DFT results

formula, space group, functional, MLIP atomic volume at 300 K with phonon contributions [A^3/atom], lab value
orthorhombic Pd5Ga3, Pbam, "a learned potential, at 300 K with vibrations, on a structure that the potential relaxed and DFT didn't", 14.46, volume = 14.35 Å³/atom (diffraction)
ScZr2Sn, Cmcm, "a learned potential, at 300 K with vibrations, on a structure that the potential relaxed and DFT didn't", 22.13, -
orthorhombic La2VRu3Si4, C222, "a learned potential, at 300 K with vibrations, on a structure that the potential relaxed and DFT didn't", 17.78, -
Y3MgRh4, Im-3m, "a learned potential, at 300 K with vibrations, on a structure that the potential relaxed and DFT didn't", 18.52, -